Calculated properties

crystal	space group	case	theory	result	expt.
monoclinic Na2ScSbTe4	P2/m, #10	-	r2SCAN+D3(BJ)-ATM	hole mass (harmonic mean over directions) 0.282 m_e	-
Ge3Sn	R3m	-	r2SCAN	density 5.403 g/cm³; mean distance to the nearest neighbour 2.510 Å; lattice constant a 4.180 Å; lattice constant c 20.51 Å; mean distance from the Sn site to its 4 nearest neighbours 2.611 Å	-
triclinic TeSe3O	P1, #1	under biaxial strain of +2% in the (010) plane, other dimensions fixed	HSE06	calculated band gap 2.1 eV	-
orthorhombic W2InGaO8	Imm2, #44	under 6 GPa pressure	r2SCAN	longest distance from O to its first shell of neighbours 2.163 Å; change in volume -2.536 %	-
cubic ZrPd2Mg	Fm-3m, #225	-	r2SCAN	density 7.874 g/cm³; mean distance to the nearest neighbour 2.823 Å; lattice constant a 6.519 Å; mean distance from the Mg site to its 8 nearest neighbours 2.823 Å	-
trigonal Cu3CdZn2S6	P3m1, #156	-	MACE-MPA-0 (machine-learned potential)	volume 20 Å³/atom	-
strontium dicarbide-I	-	(110) in-plane biaxial strain of +1.2%	PBEsol	energy relative to the unstrained cell 1.707 meV/atom; mean in-plane stress, positive in tension 1.762 GPa	-
tetragonal barium molybdate(VI)	I4_1/amd, #141	-	PET-OMAD-S (machine-learned potential)	bulk modulus 54 GPa	BaMoO4 (scheelite, I41/a): bulk modulus = 56 GPa (high-pressure synchrotron powder X-ray diffraction)